At the MACE-MPA-0 (machine-learned potential) level, monoclinic Ru2Co2NiSi10 (space group No. 8) shows a bulk modulus B0 of 168 GPa.
At the PBE level, zinc-blende indium antimonide shows a bulk modulus B0 of 37 GPa. When InSb (F-43m) is measured, the bulk modulus is 46.6 GPa (293 K).
According to GFN1-xTB (tight binding), monoclinic Cu3BrI2 (space group No. 8) (Cm atomic arrangement) has a bulk modulus B0 of 52 GPa.
At the revPBE level, cubic Ni (nickel) (space group No. 225) shows a bulk modulus B0 of 182 GPa. As measured, Ni (Fm-3m) has a bulk modulus of 187.6 GPa (0 K).
According to PBEsol, orthorhombic NaScF4 (sodium scandium tetrafluoride) (space group No. 65) (pressure: 1 GPa) has a bulk modulus B0 of 54 GPa.
According to PBEsol, rhombohedral Al2CTe (space group No. 160) has a bulk modulus B0 of 65 GPa.
According to PBE+D3(BJ), trigonal In8Se5S3 (space group No. 156) has a bulk modulus B0 of 28 GPa.
According to PBEsol, rhombohedral Mg2SeTe (space group No. 160) has a bulk modulus B0 of 41 GPa.
According to PET-OMAD-S (machine-learned potential), tetragonal Li2PbNP (space group No. 123) (with the lattice vectors of Li2PbNAs) has a bulk modulus B0 of 51 GPa.
At the PET-OMAD-S (machine-learned potential) level, In5P2AsBi2 (space group Cm) shows a bulk modulus B0 of 47 GPa.
According to r2SCAN, delta-WN (space group P-6m2) has a bulk modulus B0 of 401 GPa. In experiments on it, the bulk modulus is 342 GPa (powder, hydrostatic volume compression).
According to EAM (force field), AgCo3 (space group Pmmm) has a bulk modulus B0 of 151 GPa.
At the EAM (force field) level, Fe2Co2Ni (space group I4mm) shows a bulk modulus B0 of 151 GPa.
At the PET-OMAD-S (machine-learned potential) level, Sn2GeSi3N8 (space group Pm) shows a bulk modulus B0 of 164 GPa.
At the Stillinger-Weber (force field) level, trigonal CdHgSTe (space group No. 156) shows a bulk modulus B0 of 51 GPa.
At the GFN1-xTB (tight binding) level, hexagonal W3MoS8 (space group No. 187) (remark: doubtful: it relaxed to a cell whose proportions differ from the given one's by over 8%) shows a bulk modulus B0 of 61 GPa.
At the PET-MAD-S 1.6 (machine-learned potential) level, hexagonal Nb3Se4 (space group No. 176) shows a bulk modulus B0 of 70 GPa.
At the MACE-MPA-0 (machine-learned potential) level, zinc-blende nickel oxide shows a bulk modulus B0 of 150 GPa. Measurements on NiO (bunsenite, Fm-3m) find a bulk modulus of 195 GPa (adiabatic, compression data refitted with Birch-Murnaghan equation).
At the PET-OMAD-S (machine-learned potential) level, monoclinic Ag2YPS4 (space group No. 12) shows a bulk modulus B0 of 77 GPa.
According to EAM (force field), tetragonal Ni9Pt2Co (space group No. 123) has a bulk modulus B0 of 200 GPa.
At the PBEsol level, cubic GeTe (space group Fm-3m) shows a bulk modulus B0 of 56 GPa. In experiments on GeTe (R3m), the bulk modulus is 35 GPa (synchrotron powder XRD in a diamond anvil cell).
According to PET-OMat-S (machine-learned potential), orthorhombic WRe7 (space group No. 47) has a bulk modulus B0 of 328 GPa.
At the PBEsol level, tetragonal MgAlSi (space group No. 129) shows a bulk modulus B0 of 65 GPa.
According to PET-MAD-S 1.6 (machine-learned potential), cubic V (vanadium) (space group No. 229) has a bulk modulus B0 of 122 GPa. As measured, it has a bulk modulus of 162 GPa.
At the LDA level, TiO2 (space group P42/mnm) (on the lattice of SnO2) shows a bulk modulus B0 of 99 GPa. As measured, unstrained TiO2 (rutile, P42/mnm) has a bulk modulus of 215.5 GPa (adiabatic, ultrasonic).
At the CHGNet 0.3.0 (machine-learned potential) level, rock-salt yttrium bismuthide shows a bulk modulus B0 of 47 GPa.
At the r2SCAN level, Sn (space group P63/mmc) shows a bulk modulus B0 of 44 GPa. When Sn (I41/amd) is measured, the bulk modulus is 52 GPa (commercial purity).
According to PET-OMAD-S (machine-learned potential), hexagonal BaBr2 (barium bromide) (space group No. 189) (with the lattice vectors of BaCl2) has a bulk modulus B0 of 61 GPa. Experimentally, unstrained BaBr2 (Pnma) has a bulk modulus of 38.6 GPa.
At the SevenNet-0 (machine-learned potential) level, monoclinic ZrW2MoN4 (space group No. 10) shows a bulk modulus B0 of 355 GPa.
According to PBE, monoclinic PtP2 (platinum diphosphide) (space group No. 15) has a bulk modulus B0 of 131 GPa.
At the SevenNet-0 (machine-learned potential) level, trigonal HfTiN2 (space group No. 164) shows a bulk modulus B0 of 279 GPa.
At the EAM (force field) level, tetragonal NiAg (space group No. 123) shows a bulk modulus B0 of 127 GPa.